Calculated properties

Compound  Space group  System  Theory  Remark  Result  lab value
H₂P₂ZrO₆  -  N atom occupying an O lattice site in a sheet, site fraction 1/18  DFT-PBEsol  doubtful  ionization energy 6.0 eV  -
wurtzite-stannite Cu₂CdSiS₄  -  Ge atom occupying a S lattice site (site 3 of 3), 6.25% Ge-doped  DFT-r2SCAN  doubtful  theoretical widest gap near the Fermi level 0.900 eV  undoped Cu2CdSiS4 (Pmn21): optical gap = 2.52 eV (at an unstated temperature, by diffuse reflectance spectroscopy)
Ta5B2P  Fmmm  Sn substituting for Ta (4-fold site), 1 in 20  DFT-HSE06  -  density of states within about 0.4 eV of the Fermi level 0.251 states/eV per atom  -
rock-salt SnSe  Fm-3m  Ru substituting for Sn, 1 in 16  PBEsol+DMFT  -  largest lasting moment of a d shell in the paramagnet 0.046 μB; largest instantaneous moment of a d shell 1.180 μB  -
Mg₃ScZn₈  P3m1, trigonal  neutral antisite Sc on the Mg sublattice (next to 1 Mg, 3 Sc and 12 Zn), 36-atom simulation cell, with respect to the elemental phases  DFT-PBEsol  -  formation energy -0.9 eV  -
HfPdCuIn  F-43m  -  PET-OMAD-S (machine-learned potential)  without LO-TO splitting  highest zone-center phonon frequency 160 cm-1  -
ZnAl₂SeTe₃  P1, triclinic  neutral Zn-site vacancy, 35-atom simulation cell, with respect to the elemental phases  r2SCAN+D3(BJ)  doubtful: it includes the strain energy of another functional's geometry  formation energy 2.7 eV  -
Zr₅Rh₄Cu(110) surface  P4/mmm, tetragonal  9.3 Å thin film  DFT-r2SCAN  -  density of states within about 0.2 eV of the Fermi level 0.758 states/eV per atom  -
La₅RuSe₄  I4/m, tetragonal  -  PET-OMAD-S (machine-learned potential)  -  volume 27 Å³/atom  -
Ti₃Pt₂NiGe₃  P3m1, trigonal  neutral Ti-site vacancy (next to 6 Ge, 3 Ni and 1 Pt), 36-atom simulation cell, with respect to the elemental phases  DFT-HSE06  doubtful: it includes the strain energy of another functional's geometry  formation energy 5.2 eV  -
CuMoO₄-III  P1̄, triclinic  Re atom occupying a Cu lattice site, site fraction 1/4  DFT-PBEsol  not the ground state; doubtful  substitution energy -2.1 eV  -
Sc4Au3Ge  R-3m  -  DFT-PBEsol  -  lowest optical phonon at the zone centre (negative if imaginary) 34.31 cm⁻¹  -